Calculated properties

With r²SCAN+U+rVV10, we obtain for CoTiI5 (Cmme, #67) an average volume per atom of 38.5 Å³ per atom.
Calculations on ReCoGa4 (F222) with DFT-r2SCAN yield an average volume per atom of 13.8 Å³ per atom.
Calculations on MnV2O6 (I4/mmm, #139) with PBE+U yield an average volume per atom of 29.5 Å³ per atom. In the lab, MnV2O6 (C2/m) shows a volume of 11.39 Å³/atom (diffraction).
Calculations on Li2BeGeO4 (I-4) with DFT-r2SCAN yield an average volume per atom of 9.3 Å³ per atom.
Calculations on Na2BeGeO4 (Pc, #7) (spin-unpolarized) with DFT-r2SCAN yield an average volume per atom of 11.3 Å³ per atom.
Calculations on MoRh3 (Pm-3m) with DFT-r2SCAN yield an average volume per atom of 14.0 Å³ per atom. Measurements on MoRh3 (P63/mmc) find a volume of 14.02 Å³/atom (diffraction).
With r²SCAN+rVV10, we obtain for Li2InAlSe4 (Pc, #7) an average volume per atom of 24.4 Å³ per atom.
Calculations on BaMg2Bi2 (P-3m1) with r²SCAN+rVV10 yield an average volume per atom of 33.8 Å³ per atom. When BaMg2Bi2 (P-3m1) is measured, the volume is 33.63 Å³/atom (diffraction).
Calculations on KNbSe2 (P63/mmc) (no spin) with DFT-r2SCAN yield an average volume per atom of 22.9 Å³ per atom. When KNbSe2 (P63/mmc) is measured, the volume is 22.34 Å³/atom (diffraction).
With DFT-r2SCAN, we obtain for Ta3B8 (Cmmm, #65) an average volume per atom of 9.6 Å³ per atom.
Calculations on UNiSb (F-43m, #216) with DFT-PBE yield an average volume per atom of 21.8 Å³ per atom.
Calculations on chalcopyrite MgSiAs2 (I-42d, #122) with r²SCANh yield an average volume per atom of 23.3 Å³ per atom.